Crystal	Symmetry	Case	Theory	Remark	Result	expt.
cubic Laves phase Ru$_{2}$La	-	neutral Ru$_{La}$ center, Ru-rich limit, 24-atom supercell	DFT-PBE	doubtful: it includes the strain energy of another functional's geometry	E$_{form}$ 1.81 eV	-
CdHgSeTe	R3m	(11-20) surface, 6.7 Å film	SevenNet-0 (machine-learned potential)	-	surface energy 0.16 J m⁻²	-
Sn$_{2}$Si$_{3}$Ge$_{5}$C$_{10}$	C2, No. 5	-	DFT (r2SCAN)	-	electron effective mass m* 0.35 m₀	-
Ti$_{2}$WHfO$_{8}$	Cmm2, No. 35	-	DFT (r2SCAN)	-	density of states within about 0.4 eV of the Fermi energy 0.268 states/eV per atom; electron spin polarization in an energy window around E$_{F}$ 76.38 %; maximum atom-resolved spin moment 0.491 μ_B	-
rutile MoO2	P42/mnm	-	WC	-	density of states within about 0.2 eV of the Fermi energy 0.331 states/eV per atom	-
InTlLa$_{2}$Li$_{4}$	R$\bar{3}$m, No. 166	Zn$_{Tl}$ center, sublattice concentration 1/4	DFT-PBE	-	unit cell dimension a 5.031 Å; unit-cell parameter c 24.65 Å; average distance from the dopant site to its 8 nearest neighbors 3.062 Å; ΔV/V (per-atom volumes) -0.547 %	-
CoP	-	slab cut parallel to the (001) plane, ca. 11 Å thick, outermost phosphorus exchanged for boron	DFT-PBE	-	density of states within about 0.2 eV of the Fermi energy 0.524 states/eV per atom	-
AlMg	-	slab cut parallel to the (11$\bar{2}$0) plane, slab thickness ca. 9 Å, Miller indices {110} in the underlying cubic lattice, In substitution at the outermost Mg positions	DFT (LDA)	-	calculated band gap 0.00 eV	-
SnHfSe$_{4}$	-	In$_{Sn}$ center in a sheet, doped with 25% indium	DFT-PBEsol	-	work function 5.94 eV	-
Co2Si	Pnma	Fe substituting for Co (site 1 of 2), 1 in 16	DFT (r2SCAN)	-	substitution energy E$_{sub}$ 0.39 eV	-
AlN	-	-	AM05	-	formation energy from the elements -1.49 eV per atom	formation enthalpy = -318 kJ/mol (298 K, Kubaschewski thermochemical tables)
Ca3S2Se	P-6m2	-	DFT (LDA)	-	calculated band gap 1.78 eV	-